Computed values

With HSE, we obtain for dilithium oxide [#224] a theoretical E_g^dir of 4.710 eV. Calculations on ordered Sn₀.₅Si₀.₅Se₂ [#5] with GGA-PBEsol yield a theoretical E_g^dir of 0.963 eV. Calculations on Ag₃SbO₃ [#161] with MACE-MPA-0 (machine-learned potential) yield a VRH shear modulus G of 13.77 GPa, a Young's modulus (Voigt–Reuss–Hill average) of 38.14 GPa, an elastic modulus C11 of 60.55 GPa, an elastic modulus C12 of 38.77 GPa, an elastic modulus C13 of 58.73 GPa and an elastic modulus C33 of 125.5 GPa. Calculations on 4H hexagonal metallic silver with SevenNet-l3i5 (machine-learned potential) yield an average volume per atom of 18.1 Å³ per atom. Experimentally, it has a volume of 18.04 Å³/atom (diffraction).